Simulation summary

AuCu in Pmmn, #59
functional: DFT-PBEsol
volume: 14.3 A^3/atom
measured: AuCu (P4/mmm): volume 14.39 Å³/atom (diffraction)

CuAgCdGeS2Te2 in C2, #5
functional: DFT-HSE06
volume: 25.8 A^3/atom

Sn4PbGeSi2 in Cm
functional: HISS
computed Eg: 0.00 eV

InAlGa2PSb3 in Cm, #8
functional: DFT-PBEsol
formation energy: -0.13 eV/atom

BaCaGa4O8 in Imm2, #44, pressurized to 10 GPa
functional: DFT-r2SCAN
volume: 12.8 A^3/atom
measured: BaCaGa4O8 (Imm2) at ambient pressure: volume 14.01 Å³/atom (293 K, diffraction)

HgScAu2Si2 in P-6m2, #187, (0001)-plane biaxial strain: +4.5%
functional: DFT-r2SCAN
relative change in the (0001) interplanar spacing: -4.196 %

Zn4S3Te in R3m, #160
functional: DFT-PBEsol
formation energy: -0.66 eV/atom

CrSiTe3 in R-3
functional: DFT (LDA)
largest local spin magnetic moment μ_spin: 2.841 μ_B
measured: ordered moment 2.86 μB (layered rhombohedral, single crystal, for Cr, 2 K, dc magnetization)